Calculated properties

Zn<sub>6</sub>K<sub>3</sub>N<sub>5</sub> [P6<sub>3</sub>/mmc] / r²SCAN+rVV10 / volume: 23.2 Å³/atom
PbPd<sub>2</sub>Sm [Pmma] / DFT (r2SCAN) / volume: 22.1 Å³/atom
Zn<sub>3</sub>Bi<sub>2</sub>B<sub>7</sub>N<sub>7</sub> [P3] / DFT (r2SCAN) / volume: 22.0 Å³/atom
Pd<sub>3</sub>Ti [I4/mmm] / DFT (r2SCAN) / volume: 14.8 Å³/atom; vs experiment: Pd3Ti (Pm-3m): volume = 13.94 Å³/atom (diffraction)
Cu<sub>6</sub>Ca<sub>7</sub>NaO<sub>12</sub>Cl<sub>4</sub> [Amm2] / r²SCAN+rVV10 / volume: 13.3 Å³/atom
Hf2Ti9AsO24 [P2] / DFT (r2SCAN) / volume: 10.6 Å³/atom
ordered Cs<sub>0.5</sub>Na<sub>0.5</sub>LuTe<sub>2</sub> [Cmcm] / r²SCAN+rVV10 / volume: 34.0 Å³/atom
CeSmN2 [R-3m] / DFT (r2SCAN) / volume: 16.2 Å³/atom
MnWO4 [P2/c] / DFT (r2SCAN) / volume: 11.4 Å³/atom; vs experiment: volume = 11.53 Å³/atom (diffraction)
LiGdGe30Te24Se8 [P1, No. 1] / r²SCAN+rVV10 / volume: 26.5 Å³/atom
SnRh<sub>3</sub>Sc<sub>4</sub> [R-3m] / DFT (r2SCAN) / volume: 18.1 Å³/atom
Bi<sub>2</sub>SF<sub>4</sub> [P-3m1] / r²SCAN+rVV10 / volume: 19.1 Å³/atom